Calculated properties

Compound & Space group & Case & observed & Functional & Remark & Result \\
\hline
NaBiS$_2$ (sodium bismuth disulfide) & Pm & - & NaBiS2 (alloy, Fm-3m): band gap 1.4 eV (nanostructure, optical absorption) & PBEsol & - & calculated E$_g$^dir 0.187 eV \\
C$_2$SiTi & P6$_3$mc & (10$\bar{1}$0)-plane biaxial strain: -3% & - & PBEsol & - & cell volume per atom 11.1 Å³ per atom \\
Cu$_2$NiSr & R3m & - & - & r²SCAN & - & DOS within ~0.2 eV of E$_F$ 0.454 states/eV per atom; average Fermi velocity 5.495 10⁵ m/s \\
ordered LaSn$_{0.25}$Ge$_{0.75}$ & Cm & (010)-plane biaxial strain: -3% & - & PET-OMat-S (machine-learned potential) & - & cell volume per atom 27.6 Å³ per atom \\
Co$_2$Mo & Cmcm & pressurized to 20 GPa & - & r²SCAN & - & longest Mo–neighbour distance in the first coordination sphere 2.542 Å; relative change in volume ΔV/V$_0$ -6.032 % \\
BeS$_2$Zn & P$\bar{4}$m2 & - & - & optB88-vdW & without LO-TO splitting & highest optical phonon frequency at Γ 548 1/cm \\
ordered Sr$_{0.5}$Ca$_{0.5}$TiN$_2$ & P4mm & - & - & PBEsol & without LO-TO splitting & highest optical phonon frequency at Γ 823 1/cm \\
L12 Pt$_3$Sn & - & (001)-plane biaxial strain: +1% & - & PBEsol+SOC & - & DOS within ~0.2 eV of E$_F$ 0.330 states/eV per atom; average Fermi velocity 2.497 10⁵ m/s \\
ordered Sr$_{0.5}$Ca$_{0.5}$InSn$_4$ & C2/m & - & - & PBEsol & - & theoretical density 6.553 g/cm³; mean nearest-neighbour (NN) spacing 3.088 Å; lattice constant a 8.225 Å; lattice constant b 10.53 Å; unit-cell parameter c 8.288 Å; cell angle beta (conventional cell) 112.7 deg \\
Mg$_2$O$_3$Zn & I4/mmm & +2.4% axial strain along [110] at fixed cross-section & - & r²SCAN & - & strain energy per atom 4.335 meV/atom; tension-positive uniaxial stress 6.086 GPa \\
Cu (copper) & Fm$\bar{3}$m & +2% uniaxial deformation along [001] & - & PET-OMAD-S (machine-learned potential) & - & strain energy per atom 1.115 meV/atom; tension-positive uniaxial stress 1.632 GPa \\
ordered InP$_{0.2}$As$_{0.2}$Sb$_{0.6}$ & R3m & - & - & r²SCAN & - & cell volume per atom 31.9 Å³ per atom \\
rocksalt indium(II) telluride & - & (111)-plane biaxial strain: -2.4% & - & PBEsol & - & lowest zone-center optical phonon frequency (negative if imaginary) 93.54 1/cm \\
ordered Sn$_{0.5}$Si$_{0.5}$O$_2$ & C222$_1$ & - & - & r²SCAN & doubtful & orientationally averaged effective hole mass (harmonic average) 3.892 m₀ \\
CaGa$_2$Mg$_2$N$_4$ & Cm & constrained to the CaMg$_2$Al$_2$N$_4$ lattice & - & HSEsol & - & calculated bandgap energy 3.06 eV \\
ordered KAl$_{0.5}$In$_{0.5}$Te$_2$ & I$\bar{4}$2m & - & - & r²SCAN & - & formation enthalpy -0.93 eV/atom \\
ZrTe & P-6m2 & +1.6% biaxial strain in the (10-10) plane & - & r²SCAN & - & DOS within ~0.2 eV of E$_F$ 0.135 states/eV per atom; strain energy per atom 6.582 meV/atom; half-trace of the in-plane stress tensor (compression negative) 2.774 GPa \\
Bi$_2$MgO$_6$Zr & R$\bar{3}$ & - & - & MACE-MPA-0 (machine-learned potential) & - & K$_0$ 90 GPa \\
Al$_2$Fe & Fmmm & - & - & r²SCAN & doubtful & net magnetic moment μ 0.00 μB/atom \\
AuTa & P4/nmm & +2.4% axial strain along [100] at fixed cross-section & - & r²SCAN & - & mean nearest-neighbour (NN) spacing 2.876 Å; minimum first-shell coordination distance d$_{min}$ of Au 2.876 Å; longest Au–neighbour distance in the first coordination sphere 3.031 Å \\
MgTiO$_3$ (magnesium titanium trioxide) & Cmcm & - & MgTiO3 (R-3): highest zone-centre phonon 714 cm⁻¹ (powder, 293 K, Raman spectroscopy) & MACE-MPA-0+D3(BJ) (machine-learned potential) & without LO-TO splitting & highest optical phonon frequency at Γ 729 1/cm \\
D022-Mn3Ga & I4/mmm & +2% uniaxial strain along [001], other dimensions held & unstrained Mn3Ga (D0_22, I4/mmm): saturation moment per atom 0.1 μB & r²SCAN & - & net magnetic moment μ 0.51 μB/atom \\
Bi$_3$F$_4$S$_4$Sb & Pm & - & - & r2SCAN+D3(BJ) & - & m$_e$* 0.52 m₀ \\
Mo$_3$S$_2$Se$_4$ & P$\bar{3}$m1 & - & - & BEEF-vdW & without LO-TO splitting & highest optical phonon frequency at Γ 381 1/cm \\